{"compound": "rhombohedral BiFeO3", "system": "-2.25% equibiaxial strain in (0001), other strain components zero", "method": "HSE", "computed bandgap energy [eV]": 3.3}
{"compound": "S1 Se2 Zn3", "space_group": "I-4m2, #119", "method": "GGA-PBEsol", "computed E_g^dir [eV]": 1.436}
{"compound": "copper gallium selenide (CuGa5Se8)", "space_group": "F-43m, #216", "method": "DFT-LDA", "atomic volume [Å³/atom]": 21}
{"compound": "cobalt silver silicide (CoAgSi2)", "space_group": "Pmc21, #26", "system": "biaxial ε_∥ = -2%, (100) plane", "method": "MACE-MPA-0 (machine-learned potential)", "remark": "doubtful: it relaxed to a cell whose proportions differ from the given one's by over 8%", "atomic volume [Å³/atom]": 14}
{"compound": "indium aluminum oxide (In3AlO6)", "space_group": "R3, #146", "system": "+1.8% shear, axes [1-100] and [0001]", "method": "MACE-MPA-0 (machine-learned potential)", "total energy per atom referenced to zero strain [meV atom⁻¹]": 0.862, "shear component of the stress tensor [GPa]": 1.286}
{"compound": "Al1 B1 N2", "space_group": "P4/mmm, #123", "method": "GGA-PBEsol", "remark": "doubtful", "D(E) averaged from about 0.2 eV below to about 0.2 eV above E_F [states/eV per atom]": 0.059}
{"compound": "cobalt palladium germanide (CoPdGe)", "space_group": "P3m1, #156", "method": "PW91", "remark": "doubtful: it includes the strain energy of another functional's geometry", "E_f [eV per atom]": 0.0}
{"compound": "thorium palladium germanide (ThPd2Ge2)", "space_group": "I4/mmm, #139", "method": "r²SCAN", "E_f [eV per atom]": -0.8}
{"compound": "hexagonal La2O3", "space_group": "P-3m1", "method": "r²SCAN", "atomic volume [Å³/atom]": 16, "experiment": "La2O3 (Ia-3): volume = 18.62 Å³/atom (diffraction)"}
{"compound": "Mo1 Nb1 S1 Se3", "space_group": "P3m1, #156", "system": "biaxial ε_∥ = -3%, (0001) plane", "method": "DFT-LDA", "N(E_F) [states/eV per atom]": 0.517}
{"compound": "Al1 Ga1 In1 O6 Sc1", "space_group": "R3, #146", "system": "uniaxial [0001] strain of -0.75%", "method": "DFT-LDA", "computed E_g^dir [eV]": 3.338}
{"compound": "CoNiGeSi", "space_group": "Pm", "system": "-1% uniaxial strain along [001]", "method": "rSCAN", "D(E) averaged from about 0.2 eV below to about 0.2 eV above E_F [states/eV per atom]": 0.331}
{"compound": "tantalum niobium molybdenum carbide (TaNbMo2C2)", "space_group": "P3m1, #156", "method": "PET-OMat-S (machine-learned potential)", "atomic volume [Å³/atom]": 13}
{"compound": "strontium lanthanum iron oxide (SrLaFe2O6)", "space_group": "P4/mmm, #123", "system": "ferromagnetic order", "method": "GGA-PBEsol", "lattice constant a [Å]": 3.802, "unit cell dimension c [Å]": 7.620, "calculated density [g/cc]": 6.544, "average nearest-neighbor distance ⟨d_NN⟩ [Å]": 2.051}
{"compound": "hafnium zirconium niobium nitride (HfZrNb3N5)", "space_group": "Imm2, #44", "method": "GGA-PBE", "atomic volume [Å³/atom]": 11}
{"compound": "Ca3PSb", "space_group": "Pmm2", "system": "-2.25% biaxial strain in the (010) plane, other dimensions held", "method": "GW (G0W0@PBE)", "computed bandgap energy [eV]": 0.8}
{"compound": "zirconium ruthenium nitride (ZrRu2N3)", "space_group": "I4/mmm, #139", "system": "at the lattice parameters of ZrNb2N3", "method": "GGA-PBE", "average nearest-neighbor distance ⟨d_NN⟩ [Å]": 2.132, "mean Ru-site bond distance (CN = 6) [Å]": 2.218}
{"compound": "C1 N2 Ti3", "space_group": "P-3m1, #164", "system": "biaxial ε_∥ = +1.5%, (0001) plane", "method": "GFN1-xTB (tight binding)", "remark": "without LO-TO splitting", "highest optical phonon frequency at Γ [cm⁻¹]": 488}
{"compound": "B1 In1 N1 P1", "space_group": "P3m1, #156", "method": "HSE", "computed bandgap energy [eV]": 0.7}
{"compound": "AgS4I", "space_group": "I41/a", "method": "WC", "D(E) averaged from about 0.4 eV below to about 0.4 eV above E_F [states/eV per atom]": 0.629}
{"compound": "zirconium tantalum selenide (ZrTaSe4)", "space_group": "P-3m1, #164", "system": "at the lattice parameters of ZrPtSe4", "method": "PBE+D3(BJ)", "average nearest-neighbor distance ⟨d_NN⟩ [Å]": 2.649, "mean Ta-site bond distance (CN = 6) [Å]": 2.631}
{"compound": "PtNiRu2", "space_group": "C2/m", "method": "GGA-PBEsol", "atomic volume [Å³/atom]": 13}
{"compound": "nickel oxide (NiO)", "space_group": "R-3m, #166", "system": "uniaxial [11-20] strain of +2%", "method": "PET-OMat-S (machine-learned potential)", "atomic volume [Å³/atom]": 10, "experiment": "unstrained NiO (Fm-3m): volume = 9.11 Å³/atom (diffraction)"}
{"compound": "indium aluminum antimonide (InAlSb2)", "space_group": "R-3m, #166", "method": "GGA-PBE", "E_f [eV per atom]": 0.0}